Task: estimate the r²SCAN result for the tetragonal Zr6Pd2Zn(109) surface (I4/mmm, tetragonal).
Answer: surface energy 1.65 J/m2

Task: estimate the r²SCAN result for hexagonal Al2Mo3N6 (P6_322, hexagonal).
Answer: formation enthalpy -0.96 eV atom⁻¹

As measured, GaTe (monoclinic, C2/m) has a density of 5.44 g/cm³.
Q: What does r²SCAN give for trigonal GaTe (gallium(II) telluride) (P-3m1, trigonal)?
A: The theoretical density is 5.11 g/cc, the decomposition energy (negative if stable) is 8 meV per atom and the atomization energy per atom is 2.99 eV atom⁻¹.

In the lab, HfMn2 (P63/mmc) shows a volume of 14.79 Å³/atom (diffraction).
Task: estimate the r²SCAN result for rhombohedral HfMn2 (R-3m, rhombohedral).
Answer: cell volume per atom 15.6 Å³/atom

Task: estimate the HSE result for monoclinic CsCu2PaS4 (C2/m, monoclinic).
Answer: magnetization M 0.00 μB/atom

Q: What does GGA-PBEsol give for monoclinic Y4AlTe3 (P2/c, monoclinic)?
A: The theoretical density is 5.70 g/cc, the decomposition energy (negative if stable) is 48 meV per atom and the density of states at the Fermi energy is 0.35 per eV per atom.

Task: estimate the r2SCAN+rVV10 result for KGaSiSe4 (I222).
Answer: bulk modulus B0 20 GPa

Task: estimate the r2SCAN+U result for BaLaF5 (P63/mmc).
Answer: magnetization M 0.00 μB/atom

Q: What does r2SCANh give for Sr16Bi8Sc7RhO48 (P-1)?
A: The formation enthalpy is -2.57 eV atom⁻¹.

Task: estimate the r²SCAN result for the (100) surface of Ni3Os2Al6 (Immm) (no spin).
Answer: surface energy 2.01 J/m2

Q: What does HSE06+D3 give for Ca3Cd7(OH)10Cl10 (P21/m)?
A: The computed band gap is 4.83 eV.

Q: What does r²SCAN give for a neutral O vacancy in Pb3Sc4O12 (R3)?
A: The change in net magnetic moment per vacancy is 0.00 Bohr magnetons.

Q: What does the study of doping limits (r2SCAN+rVV10, against HSE06's band edges) give for Tl2Zn3Mo6O16 (R-3m)?
A: The lowest Fermi level attainable by p-type doping, referenced to the VBM is 1.79 eV and the n-type Fermi-level limit below EC is 0.51 eV.

Q: What does r²SCAN give for LaRuOsSi2 (I-4m2)?
A: The shear modulus G is 84 GPa and the Young's modulus of elasticity is 208 GPa.

Task: estimate the r²SCAN result for orthorhombic CoSbS3 (Pnma, orthorhombic).
Answer: magnetization M 0.00 μB/atom

Task: estimate the r2SCAN+rVV10 result for tetragonal Ta6NbPdSe (P4/nmm, tetragonal).
Answer: cell volume per atom 17.9 Å³/atom